crystal; space group; functional; remark; compression modulus [GPa]; observed
BaAuSn; #187; DFT-r2SCAN; doubtful: it relaxed to a cell whose proportions differ from the given one's by over 8%; 38; -
TiNb4Ge3; #140; PET-OMAD-S (machine-learned potential); -; 165; -
MoPt3Pd3; #176; PET-OMAD-S (machine-learned potential); -; 246; -
MnCo2; #63; DFT-r2SCAN; -; 304; -
Mo8Rh4AlNi3; #139; DFT-PBEsol; -; 262; -
CdGePAs; I212121; MACE-MPA-0 (machine-learned potential); -; 59; -
RhPdBi4; #123; DFT-PBEsol; -; 92; -
LiAgMn2TiSe6; #149; MACE-MPA-0 (machine-learned potential); -; 47; -
Ag3TeSeS2F; #8; SevenNet-0 (machine-learned potential); -; 25; -
CsCaHF2; #123; DFT-r2SCAN; -; 43; -
CrPdAs; #62; MACE-MPA-0 (machine-learned potential); -; 110; -
oP10-chromium tetraboride; -; DFT-HSE06; -; 300; bulk modulus 232 GPa